Computed values

r2SCAN+rVV10 run on orthorhombic Na2CdGe2S6 (Fdd2, orthorhombic) finished: crystal density = 3.18 g/cc, energy above the convex hull of competing phases = 15 meV per atom, atomisation energy per atom = 3.54 eV atom⁻¹; vs experiment: Na2CdGe2S6 (monoclinic, Cc): density = 3.128 g/cm³ (calculated from X-ray cell)
PBE run on trigonal iron(II) hydroxide (Fe(OH)2) (P-3m1, trigonal) finished: crystal density = 3.46 g/cc, energy above the convex hull of competing phases = 180 meV per atom, atomisation energy per atom = 4.03 eV atom⁻¹; vs experiment: density = 3.4 g/cm³ (given as specific gravity), cohesive energy = 1918.9 kJ/mol (standard enthalpy of atomisation at 298 K)
r2SCAN run on GdAlF6 (R-3) finished: maximum atomic magnetic moment μ_max = 6.85 μ_B, spontaneous magnetization = 0.69 T, energetic preference for ferromagnetism over the lowest-lying alternative ordering = 0.0 meV per magnetic atom
r2SCAN run on trigonal Pr7Ir2Sb2P4 (P-3m1, trigonal) finished: E_form = -1.4 eV atom⁻¹
a test of r2SCAN+rVV10's magnetic order (no splitting calculated) run on K2OsBr6 (I4/mmm) finished: HSE06 mean altermagnetic band splitting = 0.000 eV
PBE run on orthorhombic NaY2F7 (Cmc21, orthorhombic) finished: magnetic moment = 0.0 μ_B/atom
r2SCAN run on orthorhombic Rb2CuVS4 (Fddd, orthorhombic) finished: crystal density = 2.33 g/cc, energy above the convex hull of competing phases = 122 meV per atom, atomisation energy per atom = 3.83 eV atom⁻¹
r2SCAN+rVV10 run on CsHBr2 (I4/mcm) finished: crystal density = 3.66 g/cc, energy above the convex hull of competing phases = -5 meV per atom, atomisation energy per atom = 2.71 eV atom⁻¹
r2SCAN run on tetragonal RbPaS3 (I4/mcm, tetragonal) finished: V/N = 29 A^3/atom
r2SCAN run on hexagonal CsCdP (P63/mmc, hexagonal) finished: magnetic moment = 0.0 μ_B/atom
r2SCAN+rVV10 run on trigonal Zr2(CN2)N2 (P-3m1, trigonal) finished: V/N = 12 A^3/atom
r2SCAN run on MoGaB (Cmmm) finished: E_form = -0.3 eV atom⁻¹
r2SCANh run on cadmium silicon phosphide chalcopyrite finished: V/N = 21 A^3/atom
r2SCAN run on orthorhombic lithium orthoantimonate (Li3SbO4) (Cmmm, orthorhombic) finished: V/N = 9 A^3/atom; vs experiment: Li3SbO4 (P2/c): volume = 9.49 Å³/atom (293 K, diffraction)
HSE06 run on monoclinic K2C3O7 (C2, monoclinic) finished: theoretical energy gap = 7.0 eV
HSE06 run on tetragonal SrBeO2 (I-42d, tetragonal) finished: theoretical energy gap = 6.4 eV
r2SCANh run on orthorhombic strontium tantalum oxynitride (SrTaO2N) (Pmc21, orthorhombic) finished: theoretical smallest direct band-gap energy E_g,dir = 2.32 eV, theoretical fundamental gap including spin–orbit effects = 2.22 eV, crystal density = 7.94 g/cc, energy above the convex hull of competing phases = -37 meV per atom; vs experiment: SrTaO2N (alloy, I4/mcm): band gap = 2.16 eV (diffuse reflectance); SrTaO2N (perovskite, I4/mcm): band gap = 2.2 eV
PBE run on hexagonal Rh2HfSi (P63/mmc, hexagonal) finished: V/N = 16 A^3/atom
r2SCAN run on monoclinic WReO5(OH) (Pm, monoclinic) finished: V/N = 12 A^3/atom
HSE06 run on trigonal Cs2LiGaF6 (P-3m1, trigonal) finished: theoretical smallest direct band-gap energy E_g,dir = 9.00 eV
HSE06 run on cubic WOsSi (F-43m, cubic) finished: theoretical energy gap = 0.1 eV
PBE run on cubic ScCo (Pm-3m, cubic) finished: magnetic moment = 0.0 μ_B/atom
r2SCAN run on orthorhombic Ca2BiO4 (Pbam, orthorhombic) finished: Fermi-level density of states = 0.306 per eV per atom
r2SCAN run on AgAlSiTe4 (I-4) finished: E_form = -0.3 eV atom⁻¹
r2SCAN+D4 run on triclinic (C2H4O2)2(Cl2) (P-1, triclinic) finished: crystal density = 1.49 g/cc, energy above the convex hull of competing phases = 325 meV per atom
PBE run on monoclinic La2Ni5B4 (C2/m, monoclinic) finished: V/N = 13 A^3/atom; vs experiment: volume = 12.73 Å³/atom (diffraction)
r2SCAN run on rhombohedral Ni3Bi2S2 (R-3m, rhombohedral) finished: V/N = 22 A^3/atom; vs experiment: Ni3Bi2S2 (C2/m): volume = 18.28 Å³/atom (diffraction)
r2SCAN+rVV10 run on monoclinic YThTeBr5 (Pm, monoclinic) finished: magnetic moment = 0.0 μ_B/atom
r2SCAN run on KZn2As2 (P-3m1) finished: crystal density = 4.53 g/cc, energy above the convex hull of competing phases = 56 meV per atom, atomisation energy per atom = 2.31 eV atom⁻¹, Fermi-level density of states = 0.47 per eV per atom
r2SCAN+U run on NaCr2Cl6 (P1) finished: maximum atomic magnetic moment μ_max = 3.38 μ_B, spontaneous magnetization = 0.40 T, energetic preference for ferromagnetism over the lowest-lying alternative ordering = 10 meV per magnetic atom
r2SCAN+rVV10 run on tetragonal GdBiCuO4 (I4mm, tetragonal) finished: magnetic moment = 0.0 μ_B/atom
r2SCAN run on tetragonal Cs2AlF7 (P4/mmm, tetragonal) finished: high-frequency dielectric constant ε_∞ (r2SCAN) = 2.14